DFT results

triclinic Ag2BaSiSeS3 (P1, #1); r2SCAN shifted to the HSE06 gap; refractive index at long wavelengths 2.39; electronic permittivity 5.73; refractive index at 589 nm 2.54; birefringence at long wavelengths 0.126; birefringence at 589 nm 0.140; onset of direct absorption at 1 per μm 3.10 eV
triclinic V2Si2O7 (P-1, #2); r2SCAN+U shifted to the HSE06 gap; refractive index at long wavelengths 1.85; electronic permittivity 3.41; refractive index at 589 nm 1.88; birefringence at long wavelengths 0.149; birefringence at 589 nm 0.170; Abbe number 30
monoclinic lanthanum tantalate (LaTaO4) (P2/c, #13); r2SCAN shifted to the HSE06 gap; refractive index at long wavelengths 2.04; electronic permittivity 4.14; refractive index at 589 nm 2.07; birefringence at long wavelengths 0.122; birefringence at 589 nm 0.134; Abbe number 41; vs measured: LaTaO4 (monoclinic P21/c): electronic permittivity = 4.63 (ceramic, 300 K, infrared reflectivity fit)
monoclinic Ni4Zn3Sb2O12 (C2/c, #15); r2SCAN+U shifted to the HSE06 gap; refractive index at long wavelengths 1.98; electronic permittivity 3.91; refractive index at 589 nm 2.03; birefringence at long wavelengths 0.038; birefringence at 589 nm 0.042; onset of direct absorption at 1 per μm 3.30 eV
triclinic Pd2OF2 (P1, #1); r2SCAN shifted to the HSE06 gap; refractive index at long wavelengths 3.00; electronic permittivity 9.02; refractive index at 589 nm 2.38; birefringence at long wavelengths 0.622; birefringence at 589 nm 0.929; onset of direct absorption at 1 per μm 1.50 eV
rhombohedral TmNd3Na4S8 (R-3m, #166); r2SCAN shifted to the HSE06 gap; refractive index at long wavelengths 2.24; electronic permittivity 5.00; refractive index at 589 nm 2.35; birefringence at long wavelengths 0.124; birefringence at 589 nm 0.154; Abbe number 14
BaSrLaBiO6 (P-1); r2SCAN shifted to the HSE06 gap; refractive index at long wavelengths 2.01; electronic permittivity 4.05; refractive index at 589 nm 2.07; birefringence at long wavelengths 0.020; birefringence at 589 nm 0.021; Abbe number 24
cubic MoTaRa2O6 (Fm-3m, #225); r2SCAN+U shifted to the HSE06 gap; refractive index at long wavelengths 2.32; electronic permittivity 5.39; refractive index at 589 nm 2.46; onset of direct absorption at 1 per μm 3.08 eV; calculated onset above band gap 1.29 eV; onset of direct absorption at 10 per μm 3.19 eV
Li2HgGeF8 (C2/m); r2SCAN shifted to the HSE06 gap; refractive index at long wavelengths 1.51; electronic permittivity 2.27; refractive index at 589 nm 1.52; birefringence at long wavelengths 0.081; birefringence at 589 nm 0.088; Abbe number 65
rhombohedral Tm5Ho3N8 (R-3m, #166); r2SCAN shifted to the HSE06 gap; refractive index at long wavelengths 2.98; electronic permittivity 8.85; refractive index at 589 nm 3.00; birefringence at long wavelengths 0.001; birefringence at 589 nm 0.002; onset of direct absorption at 1 per μm 1.36 eV
orthorhombic AgLaBaSe3 (Cmcm, #63); r2SCAN+rVV10 shifted to the HSE06 gap; refractive index at long wavelengths 2.54; electronic permittivity 6.45; refractive index at 589 nm 2.74; birefringence at long wavelengths 0.059; birefringence at 589 nm 0.071; onset of direct absorption at 1 per μm 2.80 eV
tetragonal CrFeCoO4 (P41, #76); r2SCAN+U shifted to the HSE06 gap; refractive index at long wavelengths 2.25; electronic permittivity 5.06; refractive index at 589 nm 2.38; birefringence at long wavelengths 0.002; birefringence at 589 nm 0.004; Abbe number 11